Q: What does HSEsol give for Cu2Ge3 (P63/mmc, #194)?
A: The calculated band gap is 0.00 eV.

Task: estimate the GGA-PBEsol result for scheelite hafnium germanate (applied [110]–[001] shear of +2.25%).
Answer: calculated band gap 4.06 eV

Task: estimate the HSE06+D3 result for C20H46N2O2Zn2 (P-1, #2).
Answer: calculated band gap 5.16 eV

Q: What does r2SCAN meta-GGA give for CGe13Si2 (P3m1, #156)?
A: The calculated band gap is 0.00 eV.

Task: estimate the HSE12s result for YCo2B2 (I4/mmm, #139) (at the lattice parameters of YCo2P2).
Answer: calculated band gap 0.00 eV

Q: What does M05-2X give for Pb3Zn4Te7 (Cm, #8)?
A: The calculated band gap is 3.28 eV.

Task: estimate the HSE06 hybrid DFT result for Ca2Zn4AlSi3 (C222).
Answer: calculated band gap 0.00 eV

Task: estimate the DSH result for NaO2Cl (C2/c, #15).
Answer: calculated band gap 6.96 eV

Task: estimate the HISS+SOC result for B2 ruthenium monoaluminide (Pm-3m, #221) (+1.6% biaxial strain parallel to (110)).
Answer: calculated band gap 0.00 eV
Experimentally, unstrained RuAl (Pm-3m) has a band gap of 0 eV (metallic, no gap).

Task: estimate the HSE06 hybrid DFT result for SnMgSeTe (P63mc).
Answer: calculated band gap 1.22 eV

Q: What does N12 give for Sr2Pt4AgAs3 (P-4m2, #115) (at the lattice parameters of Sr2Pt4AgSb3)?
A: The calculated band gap is 0.00 eV.

Q: What does M06-2X give for copper aluminum sulfide (P63/mmc, #194)?
A: The calculated band gap is 4.79 eV.
In experiments on CuAlS2 (chalcopyrite, I-42d), the band gap is 3.5 eV (298 K).

Q: What does r2SCAN meta-GGA give for copper zinc tin sulfide (I-42m, #121)?
A: The calculated band gap is 0.35 eV.

Task: estimate the DD-r²SCANH result for TeSe3O8 (Pm, #6) (under uniaxial strain of +2% in the [010] direction, other dimensions fixed).
Answer: calculated band gap 5.51 eV

Q: What does GW (G0W0 from PBE) give for bcc elemental antimony?
A: The calculated band gap is 0.00 eV.
As measured, Sb (amorphous) has a band gap of 0.1 eV.

Q: What does HSE06 hybrid DFT give for InGa6N4As3 (R3m, #160) (-1% biaxial strain parallel to (0001))?
A: The calculated band gap is 0.00 eV.

Task: estimate the GFN1-xTB (tight binding) result for ordered W0.75Mo0.25S2 (Imm2, #44) (-2% biaxial strain parallel to (010)) (remark: doubtful: it relaxed to a cell whose proportions differ from the given one's by over 8%).
Answer: calculated band gap 1.63 eV
In the lab, W0.75Mo0.25S2 (alloy, P63/mmc) shows a band gap of 2.27 eV (1 layer, 300 K, scanning tunnelling spectroscopy).

Q: What does HSE06 hybrid DFT give for NaHTe (P21/m, #11)?
A: The calculated band gap is 2.95 eV.

Task: estimate the MGGAC result for Ti4SnSe10 (P-3m1, #164).
Answer: calculated band gap 0.15 eV

Task: estimate the DFT-LDA result for Ti6O (P-31m, #162) (+2% axial strain in the [0001] direction).
Answer: calculated band gap 0.00 eV

Q: What does HSE06 hybrid DFT give for BaIrPb (P4/nmm, #129)?
A: The calculated band gap is 0.00 eV.

Q: What does GLLB-SC give for KAgPtF6 (P312, #149) (+2% biaxial strain parallel to (0001), zero out-of-plane strain)?
A: The calculated band gap is 4.11 eV.

Q: What does GGA-PBEsol give for AuCu5 (P-62m, #189)?
A: The calculated band gap is 0.00 eV.

Task: estimate the HSE06 hybrid DFT result for Y5Ti3N8 (R-3m, #166) (-0.8% axial strain in the [1-100] direction).
Answer: calculated band gap 0.00 eV